rock-salt YAs (ε_biax = -4.5% in the (001) plane) was studied in r2SCAN, where its resistivity at 300 K equals 22.6 μΩ cm.
VMoCSi (P3m1) was studied in PBEsol, where its resistivity at 300 K equals 52.7 μΩ cm.
Within r2SCAN, ZrTiC2 (P4/mmm) (m/n superlattice, m = 1, n = 1) is found to have a resistivity at 300 K of 25.9 μΩ cm.
Within PBEsol, Ag (Fm-3m) (at 10 GPa) is found to have a resistivity at 300 K of 1.3 μΩ cm. When Ag (Fm-3m) at ambient pressure is measured, the resistivity is 1.6 μΩ cm (bulk).
W2VN3 (P-6m2) was studied in r2SCAN (remark: doubtful), where its resistivity at 300 K equals 23.8 μΩ cm.
Within r2SCAN, rock-salt HfN (Fm-3m) is found to have a resistivity at 300 K of 15.9 μΩ cm. When HfN (Fm-3m) is measured, the resistivity is 33 μΩ cm (295 K, handbook value).
Within PBEsol, Pd (ε_biax = -3% in the (001) plane) is found to have a resistivity at 300 K of 8.0 μΩ cm. When unstrained Pd (Fm-3m) is measured, the resistivity is 10.8 μΩ cm (bulk value).
AuCu3-type YSn3 was studied in r2SCAN, where its resistivity at 300 K equals 27.0 μΩ cm.